DFT results

## CdZn2Te3 (Cmc2_1, no. 36)
LDA results
computed energy band gap: 0.83 eV

## cubic perovskite TiBaO3, (111) biaxial strain, ε = -3%
GW (G0W0 from PBE) results
computed energy band gap: 3.03 eV
measured: unstrained TiBaO3 (Pm-3m): band gap 3.41 eV (thermal gap from high-temperature equilibrium conductivity (above 600 C), conductivity minimum vs PO2)

## L11 CoPt
optB86b-vdW results
remark: not the ground state
computed energy band gap: 0.00 eV
measured: CoPt (phase not stated): band gap 0 eV (metallic, no gap)

## CaSe (Fm-3m, no. 225)
GW (G0W0 from PBE) results
computed energy band gap: 3.52 eV
measured: band gap 3.85 eV (NaCl type, single crystal, 2 K, indirect, X conduction band to Gamma valence band)

## PtRbCsI6 (F-43m, no. 216), (111) biaxial strain, ε = -2.4%
AM05 results
computed energy band gap: 0.26 eV

## tetragonal MoNiSr2O6, +3% uniaxial deformation along [100], cell otherwise fixed
r²SCAN results
computed energy band gap: 1.75 eV
measured: MoNiSr2O6 (I4/m): band gap 2.1 eV (nanostructure, optical absorption)

## Ga2Al2SbPAs2 (Aem2), -4.5% biaxial strain in the (010) plane
HSE06 results
computed energy band gap: 0.73 eV

## CoHf2 (Fm-3m)
PBE results
computed energy band gap: 0.00 eV
measured: CoHf2 (E9_3, Fd-3m): band gap 0 eV (a metal, no gap)

## beta-quartz SiO2
HSE06@PBE results
computed energy band gap: 7.62 eV
measured: SiO2 (amorphous, fused silica): band gap 9.0 eV (298 K)

## Ge (I4/mmm, no. 139), input structure in space group I4/mmm
PBE results
computed energy band gap: 0.00 eV

## ordered Cd0.75Mg0.25Se0.75Te0.25 (P3m1, no. 156)
PBEsol+D3(BJ) results
computed energy band gap: 0.68 eV

## HfGeSi2O8 (I-4m2), on the lattice of HfSnSi2O8
PBEsol results
computed energy band gap: 0.77 eV

## geikielite (TiMgO3), uniaxially strained by -2% along [11-20]
PBE results
computed energy band gap: 3.56 eV
measured: unstrained TiMgO3 (geikielite, R-3): band gap 3.7 eV

## AgScO2 (P63/mmc)
PBEsol results
computed energy band gap: 2.24 eV
measured: AgScO2 (R-3m): optical gap 3.8 eV (powder, diffuse reflectance)

## HfZn4GeSi2N8 (P1, no. 1)
HSE06@PBE results
computed energy band gap: 3.72 eV

## AlCuPd2 (P-6m2, no. 187), at 4 GPa
WC results
computed energy band gap: 0.00 eV

## ordered GeS0.5Te0.5 (Cm, no. 8), at 2 GPa
HSE06@PBE results
computed energy band gap: 0.69 eV

## ZnCd5S5Se (P2, no. 3)
HSE06@PBE results
computed energy band gap: 1.95 eV

## ScTaO4 (I-4m2), +1.5% uniaxial strain along [100]
HSE06 results
computed energy band gap: 4.12 eV

## Co4HfZrSi4 (P4/mmm), +3.6% uniaxial strain along [110], other dimensions held
r²SCAN results
computed energy band gap: 0.00 eV

## ordered Sn0.25Ge0.75Se (Pm, no. 6)
GW (G0W0 from PBE) results
computed energy band gap: 0.83 eV

## LuCsC2O6 (C2/c, no. 15), at 20 GPa
HSE06@PBE results
computed energy band gap: 6.75 eV

## InB5N5Sb (P3m1, no. 156)
LDA results
computed energy band gap: 0.00 eV

## rutile-type WO2, (001) biaxial strain, ε = -1.2%
PBEsol results
computed energy band gap: 0.00 eV

## CuBaO2 (Cmcm, no. 63)
LDA+U results
computed energy band gap: 0.00 eV

## fluorite CaF2, (001) biaxial strain, ε = +1%
PBE results
computed energy band gap: 6.97 eV
measured: unstrained CaF2 (Fm-3m): band gap 12.6 eV

## WMoO6 (Amm2)
revTPSS results
computed energy band gap: 0.17 eV

## TaNbAs2 (Pmm2)
r²SCAN results
computed energy band gap: 0.00 eV

## ordered Cd0.5Zn0.5MoO4 (P2, no. 3), (100) biaxial strain, ε = -0.8%
PBE0@PBE results
computed energy band gap: 4.75 eV

## BPO4 (I222)
HSE06@PBE results
computed energy band gap: 7.97 eV

## NaF2, isolated sheet
MS2 results
computed energy band gap: 0.00 eV

## GeSi11 (P3m1, no. 156)
LDA results
computed energy band gap: 0.54 eV